First-principles data

Q: What does HSE06+BSE give for GaAl2BN4 (#121) (at 9 GPa)?
A: The refractive index at 589 nm with excitons is 2.272.

Q: What does B1WC give for HgCd3SeTe3 (#156)?
A: The volume is 32 Å³/atom.

Q: What does DFT-HSE06 give for WTlOIBr3 (#8) (remark: doubtful: it includes the strain energy of another functional's geometry)?
A: The formation energy is -0.9 eV/atom.

Q: What does DFT-PBEsol give for Cs2AgBiBr6 (#225)?
A: The formation energy is -1.3 eV/atom.

Task: estimate the DFT-PBEsol result for SnCGe2 (#115).
Answer: mean Fermi velocity 5.640 10⁵ m/s

Task: estimate the PET-OMat-S (machine-learned potential) result for CuHfN2 (#141).
Answer: formation energy -0.7 eV/atom

Q: What does DFT-HSE06 give for TiAlSe (#129) (on the lattice of ZrAlSe)?
A: The lowest optical phonon at the zone centre (negative if imaginary) is 64.15 cm⁻¹.

Task: estimate the MACE-MPA-0 (machine-learned potential) result for SrSiO3 (#221).
Answer: volume 10 Å³/atom
As measured, SrSiO3 (C2/c) has a volume of 14.92 Å³/atom (293 K, diffraction).

Q: What does PET-OMat-S (machine-learned potential) give for La2CuSiAl6 (#99)?
A: The elastic constant C44 is 42.14 GPa, the Poisson's ratio (Hill average) is 0.288, the longitudinal speed of sound in a polycrystal is 5.384 km/s, the transverse speed of sound in a polycrystal is 2.939 km/s and the elastic Debye temperature is 359.6 K.

Q: What does DFT-PBEsol give for Nb5Ga (P2/m) (-1.5% uniaxial strain along [100]) (remark: doubtful: it relaxed to a cell whose proportions differ from the given one's by over 8%; without LO-TO splitting)?
A: The highest zone-center phonon frequency is 246 cm-1.

Task: estimate the DFT-HSE06 result for SrScNiAs2 (#119).
Answer: calculated band gap 0.0 eV

Q: What does PBEsol+DMFT give for Z-phase TaCrN (P4/nmm) (-0.75% biaxial strain in the (001) plane)?
A: The calculated band gap is 0.0 eV.

Task: estimate the r2SCAN+rVV10 result for h-BN (+3.6% uniaxial strain along [1-100]).
Answer: energy relative to the unstrained cell 29.71 meV/atom and uniaxial stress, positive in tension 29.99 GPa

Task: estimate the DFT-r2SCAN result for SrBaNI (#164).
Answer: density 5.162 g/cm³, mean distance to the nearest neighbour 2.926 Å, lattice constant a 4.103 Å, lattice constant c 16.14 Å and mean distance from the Ba site to its 3 nearest neighbours 2.788 Å

Q: What does DFT-r2SCAN give for TiPtSi (#186) (on the lattice of TiCoSi)?
A: The density of states within about 0.2 eV of the Fermi level is 0.315 states/eV per atom, the Drude plasma energy (mean over directions) is 2.892 eV, the Drude plasma energy (in the basal plane) is 3.083 eV, the Drude plasma energy (along c) is 2.466 eV, the resistivity times mean free path, ρλ (mean over directions) is 23.21 10⁻¹⁶ Ω m² and the resistivity times mean free path, ρλ (in the basal plane) is 24.17 10⁻¹⁶ Ω m².

Task: estimate the DFT-r2SCAN result for Fe8Ga (I4/mmm).
Answer: formation energy 0.0 eV/atom

Task: estimate the SevenNet-l3i5 (machine-learned potential) result for Ga3Al2N2Sb3 (R3m).
Answer: formation energy 0.1 eV/atom

Task: estimate the optB88-vdW result for TiSnPtSe6 (#156) (+3.6% biaxial strain in the (0001) plane).
Answer: density of states within about 0.2 eV of the Fermi level 0.363 states/eV per atom, energy relative to the unstrained cell 22.75 meV/atom and mean in-plane stress, positive in tension 4.117 GPa

Task: estimate the DFT-r2SCAN result for Pd7Al (#225) (on the lattice of Ag7Al).
Answer: density of states within about 0.2 eV of the Fermi level 1.488 states/eV per atom

Task: estimate the DFT-r2SCAN result for NbPtCu4 (#216) (-1.6% biaxial strain in the (110) plane).
Answer: lowest optical phonon at the zone centre (negative if imaginary) 100.6 cm⁻¹

Q: What does RPA@r2SCAN give for SnGeO2 (#99) (remark: doubtful: the cell and its end members may not have kept one structure)?
A: The energy of mixing from SnO and GeO in the P4/nmm structure is 18.51 meV/atom.

Task: estimate the Stillinger-Weber (force field) result for Cd4Zn2SeS3Te2 (#5) (-1.5% biaxial strain in the (001) plane).
Answer: energy relative to the unstrained cell 3.175 meV/atom and mean in-plane stress, positive in tension -1.310 GPa

Task: estimate the DFT-r2SCAN result for Ti3AlC (#221).
Answer: density 4.180 g/cm³, mean distance to the nearest neighbour 2.258 Å, lattice constant a 4.171 Å and mean distance from Ti to its 2 nearest neighbours 2.085 Å
Experimentally, Ti3AlC (Pm-3m) has a = 4.16 Å (perovskite).

Task: estimate the MACE-MPA-0 (machine-learned potential) result for In5Al3P8 (#8) (remark: without LO-TO splitting).
Answer: highest zone-center phonon frequency 417 cm-1

Task: estimate the DFT-r2SCAN result for Ta2NbN3 (#194).
Answer: density of states within about 0.4 eV of the Fermi level 0.257 states/eV per atom

Q: What does WC give for GaAl2P3 (#156) (-1.6% uniaxial strain along [0001])?
A: The calculated smallest direct gap is 1.840 eV.

Q: What does DFT-PBEsol give for Rb2TeO4 (I4/mmm)?
A: The elastic Debye temperature is 338.0 K.

Task: estimate the PBEsol+DMFT result for Ir2CoAl4 (#166).
Answer: largest lasting moment of a d shell in the paramagnet 0.238 μB, largest instantaneous moment of a d shell 1.363 μB and mass enhancement of the quasiparticles 1.206

Q: What does r2SCAN+SOC give for YZr2Rh3 (P4/mmm)?
A: The density of states within about 0.2 eV of the Fermi level is 0.768 states/eV per atom.

Q: What does DFT-r2SCAN give for SrMgZnAl2 (#119)?
A: The resistivity times mean free path, ρλ (along c) is 11.55 10⁻¹⁶ Ω m².

Q: What does DFT (LDA) give for FeI4 (#65)?
A: The net magnetic moment is 0.0 μB/atom.

Task: estimate the PET-OMat-S (machine-learned potential) result for Mg2CdZn2Se5 (#160) (+1.5% biaxial strain in the (0001) plane).
Answer: volume 27 Å³/atom